Compound; Symmetry; Case; Method; Result; expt.
NbBr4; C2/m; -; r2SCAN+D3(BJ); "lattice constant a 12.43 Å; lattice constant b 7.162 Å; lattice constant c 8.666 Å; density 4.748 g/cm³; mean distance to the nearest neighbour 2.533 Å; β of the conventional cell 131.6 °"; "b = 7.182 Å (298 K, powder X-ray diffraction, on the paper's own axes); NbBr4 (phase not stated): density 4.72 g/cm³"
CoFeTe2; Imm2, orthorhombic; -1.2% (001) biaxial strain; DFT-PBEsol; "lattice constant a 3.887 Å; lattice constant b 10.08 Å; lattice constant c 6.887 Å; density 9.108 g/cm³; mean distance to the nearest neighbour 2.518 Å; shortest distance from Te to its first shell of neighbours 2.565 Å"; -
TiSiO4; P2, monoclinic; -3.6% uniaxial deformation along [010]; DFT-r2SCAN; "lattice constant a 5.270 Å; lattice constant b 9.115 Å; lattice constant c 5.892 Å; density 2.464 g/cm³; mean distance to the nearest neighbour 1.683 Å; shortest distance from O to its first shell of neighbours 1.613 Å"; -
Cr3AlB4; Pmmm; -; DFT-PBEsol; "lattice constant a 2.903 Å; lattice constant b 2.918 Å; lattice constant c 8.038 Å; density 5.516 g/cm³; mean distance to the nearest neighbour 1.948 Å"; a = 2.96, b = 2.98, c = 8.01 Å (diffraction, on the paper's own axes)
AlGa2As3; P3m1, trigonal; -1% uniaxial deformation along [11-20]; DFT-PBEsol; "lattice constant a 4.023 Å; lattice constant c 9.863 Å; density 4.730 g/cm³; mean distance to the nearest neighbour 2.455 Å; shortest distance from Ga to its first shell of neighbours 2.456 Å; longest distance from Ga to its first shell of neighbours 2.468 Å"; -
PbScPBr2; P-6m2, hexagonal; at a pressure of 3 GPa; r2SCAN+rVV10; "lattice constant a 4.163 Å; lattice constant c 10.64 Å; density 4.605 g/cm³; mean distance to the nearest neighbour 2.784 Å; shortest distance from P to its first shell of neighbours 2.404 Å; longest distance from P to its first shell of neighbours 2.404 Å"; -
Ba2HfTe4; I4/mmm; +1.6% biaxial strain in the (001) plane; DFT-PBEsol; "lattice constant a 5.578 Å; lattice constant c 17.08 Å; density 6.020 g/cm³; mean distance to the nearest neighbour 2.967 Å; shortest distance from Te to its first shell of neighbours 2.789 Å; longest distance from Te to its first shell of neighbours 2.862 Å"; -
ordered In0.5Ga0.5N; P-4m2, tetragonal; -; DFT-PBEsol; "lattice constant a 3.337 Å; lattice constant c 4.784 Å; density 6.628 g/cm³; mean distance to the nearest neighbour 2.014 Å; shortest distance from Ga to its first shell of neighbours 1.972 Å; longest distance from Ga to its first shell of neighbours 1.972 Å"; -